Computed values

revPBE+D3 predicts that CeB6 [Pm-3m] has a formation energy of -0.52 eV per atom. As measured, CeB6 (Pm-3m) has a formation enthalpy of -351.6 kJ/mol (298 K).

revPBE gives B1 CaS an optical permittivity ε_opt of 4.85.

PBE gives ordered chalcopyrite ZnSnP2 a polycrystalline shear modulus G of 38.9 GPa, a Young's modulus of a randomly oriented polycrystal of 97.3 GPa, a polycrystalline Poisson's ratio ν of 0.250, an elastic modulus C11 of 99.1 GPa, an elastic modulus C12 of 47.3 GPa and an elastic modulus C13 of 47.4 GPa.

r2SCAN gives L12 ThRh3 a cell volume per atom of 17.3 Å³ per atom. In experiments on it, the volume is 18.17 Å³/atom (diffraction).

revTPSS predicts that K1 O10 V4 [Cmcm] has a cell volume per atom of 13.5 Å³ per atom. As measured, it has a volume of 13.26 Å³/atom (diffraction).

revPBE+D3 predicts that C1 Cr2 Ga1 [P63/mmc] has a spin moment at the Cr site of 0.54 μ_B.

GLLB-SC gives pyrochlore Sn2Ta2O7 (r2SCAN-optimized structure) a theoretical direct band gap of 2.49 eV.

PBE0 predicts that half-Heusler ZrCoSb [F-43m] has a lattice parameter along the a axis of 6.028 Å. Experiment gives it a = 6.074 Å (300 K, powder XRD).

LAK gives Ba1 Hg1 Se2 [Pmc21] a cell volume per atom of 33.4 Å³ per atom. As measured, it has a volume of 30.76 Å³/atom (153 K, diffraction).

QSGW predicts that B2 Cs1 Nb1 O6 [Pmn21] (r2SCAN-optimized structure) has a theoretical Eg of 7.18 eV.

optB88-vdW predicts that Dy2O3 [Ia-3] has a formation energy of -3.86 eV per atom. Experimentally, it has a formation enthalpy of -1863 kJ/mol (C-type, 298.15 K).

revPBE+D3 predicts that cubic perovskite KCoF3 (remark: the highest of several) has a Γ-point LO phonon wavenumber of 464 cm-1.

SCAN gives Ni3Sn-type Mg3Cd a cell volume per atom of 21.0 Å³ per atom.

PBEsol predicts that C14 ScOs2 has a formation energy of -0.35 eV per atom.

r2SCAN+D3 gives Cs1 Lu7 Se11 [Cmce] a cell volume per atom of 27.9 Å³ per atom. Measurements on it find a volume of 28.19 Å³/atom (293 K, diffraction).

r2SCAN0 gives body-centered tetragonal NbO2 [I41/a] a formation energy of -2.85 eV per atom. Experimentally, NbO2 (I41/a) has a formation enthalpy of -796.2 kJ/mol (298 K).